Computed values

## Cs₂LiCrI₆ (space group P3̄m1, No. 164), S_I, 1-in-18 replacement
r2SCAN results
a-axis lattice constant: 8.161 Å
unit-cell edge length c: 6.947 Å
average of the 2 shortest interatomic distances from the doping site: 2.365 Å
volume change per atom: -1.058 %

## tritin tetroxide (space group P2₁/c, No. 14)
r2SCAN+D3(BJ) results
a-axis lattice constant: 8.157 Å
lattice constant b: 4.849 Å
unit-cell edge length c: 5.755 Å

## SrSn₄ (space group Cmcm, No. 63)
r2SCAN results
a-axis lattice constant: 4.555 Å
lattice constant b: 17.72 Å
unit-cell edge length c: 7.197 Å
crystallographic density Dx: 6.430 g cm⁻³
mean NN distance: 3.172 Å
closest atom–atom distance: 2.904 Å
experiment: a = 4.618, b = 17.372, c = 7.06 Å (293 K, diffraction, on the paper's own axes)

## langasite-type Sr₃Fe₃Si₂NbO₁₄
r2SCAN results
remark: not the ground state
a-axis lattice constant: 8.317 Å
unit-cell edge length c: 5.141 Å
experiment: a = 8.256, c = 5.131 Å (295 K, X-ray powder diffraction)

## CaGaAsO (space group P6₃mc, No. 186)
HSE06 results
a-axis lattice constant: 3.901 Å
lattice constant b: 6.756 Å
unit-cell edge length c: 11.55 Å
crystallographic density Dx: 4.380 g cm⁻³
mean NN distance: 2.128 Å
mean nearest-neighbour distance of Ga: 1.868 Å

## gamma-TiAl (space group P4/mmm)
r2SCAN results
a-axis lattice constant: 2.815 Å
unit-cell edge length c: 4.054 Å
experiment: TiAl (tetragonal P4/mmm): a = 2.831, c = 4.067 Å (phase in multiphase Ta-doped Ti-Al alloy, XRD Rietveld refinement)

## Mn₃Fe₂Si₃ (space group P6₃/mcm, No. 193), Bi_Si, 8.33% Bi doping
r2SCAN results
a-axis lattice constant: 7.018 Å
unit-cell edge length c: 4.765 Å
average of the 11 shortest interatomic distances from the doping site: 2.695 Å
volume change per atom: 4.596 %

## Rh₃Sn (space group I4/mmm, No. 139), Cd_Sn, 1-in-8 replacement
r2SCAN results
a-axis lattice constant: 3.990 Å
unit-cell edge length c: 7.608 Å
average of the 12 shortest interatomic distances from the doping site: 2.790 Å
volume change per atom: -0.117 %

## Fe3Te8 (space group R-3)
r2SCAN results
a-axis lattice constant: 9.229 Å
unit-cell edge length c: 11.01 Å

## ZrTa4C5 (space group I4/mmm), Ti substituting for Ta (site 2 of 2), 1 in 20
r2SCAN results
a-axis lattice constant: 3.186 Å
unit-cell edge length c: 22.49 Å
average of the 6 shortest interatomic distances from the doping site: 2.233 Å
volume change per atom: -0.245 %

## LaFe₃B₄O₁₂ (space group R32, No. 155)
r2SCAN results
remark: not the ground state
a-axis lattice constant: 9.647 Å
unit-cell edge length c: 7.657 Å
experiment: a = 9.592, c = 7.597 Å (diffraction)

## Ca₂AgZn₃Sn₄ (space group C222, No. 21)
PBEsol results
a-axis lattice constant: 6.320 Å
lattice constant b: 6.345 Å
unit-cell edge length c: 11.48 Å

## Al7P2As5 (space group I-4m2)
r2SCAN results
a-axis lattice constant: 3.974 Å
unit-cell edge length c: 39.33 Å

## InSb₃SeTe₅ (space group R3m, No. 160), Hg_In, 1-in-4 replacement
r2SCAN+D3(BJ) results
a-axis lattice constant: 4.212 Å
unit-cell edge length c: 60.85 Å
average of the 3 shortest interatomic distances from the doping site: 2.630 Å
volume change per atom: -0.104 %

## In3AlNP3 (space group Cm)
r2SCAN results
a-axis lattice constant: 6.820 Å
lattice constant b: 3.938 Å
unit-cell edge length c: 26.00 Å

## Cu₂SiS₃ (space group Cmc2₁, No. 36), Bi_Si, 1-in-6 replacement
r2SCAN results
a-axis lattice constant: 10.97 Å
lattice constant b: 6.378 Å
unit-cell edge length c: 6.206 Å
average of the 4 shortest interatomic distances from the doping site: 2.619 Å
volume change per atom: 3.635 %

## Hf2TiSiC4 (space group P3m1), In substituting for Ti, 1 in 4
r2SCAN results
a-axis lattice constant: 3.405 Å
unit-cell edge length c: 11.19 Å
average of the 4 shortest interatomic distances from the doping site: 2.226 Å
volume change per atom: 1.678 %

## La₄AgGa (space group P4/mcc, No. 124), Ba_La, 1-in-16 replacement
r2SCAN results
a-axis lattice constant: 7.923 Å
unit-cell edge length c: 5.888 Å
average of the 11 shortest interatomic distances from the doping site: 3.697 Å
volume change per atom: 2.854 %

## BaPt2InSn (space group P21/m)
r2SCAN results
a-axis lattice constant: 4.890 Å
lattice constant b: 4.706 Å
unit-cell edge length c: 10.61 Å
crystallographic density Dx: 10.36 g cm⁻³
mean NN distance: 2.813 Å
conventional unit cell angle β: 92.45 °

## platinum sesquisulfide (space group R3̄m, No. 166), Co_Pt (3-fold site), 1-in-12 replacement
r2SCAN+rVV10 results
a-axis lattice constant: 3.554 Å
unit-cell edge length c: 48.95 Å
average of the 3 shortest interatomic distances from the doping site: 2.112 Å
volume change per atom: -0.733 %

## SrRu₂O₆ (space group P3̄1m, No. 162), N_O, 1-in-18 replacement
r2SCAN results
a-axis lattice constant: 5.252 Å
unit-cell edge length c: 5.126 Å
average of the 2 shortest interatomic distances from the doping site: 1.802 Å
volume change per atom: 0.088 %

## Ta₂W₃C₅ (space group Cm, No. 8), substitutional vanadium impurity at the W site (site 2 of 2), 1-in-9 replacement
r2SCAN results
a-axis lattice constant: 5.126 Å
lattice constant b: 14.79 Å
unit-cell edge length c: 2.838 Å
average of the 6 shortest interatomic distances from the doping site: 2.197 Å
volume change per atom: -0.596 %

## Co4AsSb3 (space group Pmm2)
PBEsol results
a-axis lattice constant: 3.750 Å
lattice constant b: 5.091 Å
unit-cell edge length c: 6.491 Å

## Na₃NbSe₄ (space group I4̄3m, No. 217)
HSE06 results
a-axis lattice constant: 7.481 Å
crystallographic density Dx: 3.790 g cm⁻³
mean NN distance: 2.652 Å
closest atom–atom distance: 2.405 Å

## HfZr3N (space group Pm-3m)
r2SCAN results
a-axis lattice constant: 4.549 Å
crystallographic density Dx: 8.222 g cm⁻³
mean NN distance: 2.463 Å
mean N–neighbor distance (6 nearest neighbors): 2.275 Å

## BeZn3Te4 (space group P3m1), Cl substituting for Te (site 3 of 4), 1 in 16
r2SCAN results
a-axis lattice constant: 4.225 Å
unit-cell edge length c: 13.98 Å
average of the 4 shortest interatomic distances from the doping site: 2.607 Å
volume change per atom: -0.351 %

## Zn₂Ta₄SO₁₁ (space group Pm, No. 6)
HSE06 results
a-axis lattice constant: 4.815 Å
lattice constant b: 9.521 Å
unit-cell edge length c: 4.815 Å

## Mg₃TaIr₄ (space group P4/mmm, No. 123)
r2SCAN results
a-axis lattice constant: 4.388 Å
unit-cell edge length c: 6.229 Å

## stishovite (SiO2) (space group P42/mnm), Na substituting for Si, 25% Na
r2SCAN results
a-axis lattice constant: 4.552 Å
unit-cell edge length c: 2.809 Å
average of the 6 shortest interatomic distances from the doping site: 2.142 Å
volume change per atom: 22.34 %

## ilmenite CdSnO3 (space group R-3), Sc substituting for Cd, 1 in 8
r2SCAN results
a-axis lattice constant: 5.486 Å
unit-cell edge length c: 14.94 Å
average of the 6 shortest interatomic distances from the doping site: 2.186 Å
volume change per atom: -0.194 %

## Ti₅Mo₂C₇ (space group R3̄m, No. 166), substitutional vanadium impurity at the Ti site (site 1 of 3), 20% V doping
r2SCAN results
a-axis lattice constant: 3.042 Å
unit-cell edge length c: 52.45 Å
average of the 6 shortest interatomic distances from the doping site: 2.105 Å
volume change per atom: -1.669 %

## Ba4PbSeI2 (space group P2/m)
r2SCAN results
a-axis lattice constant: 8.539 Å
lattice constant b: 4.984 Å
unit-cell edge length c: 8.847 Å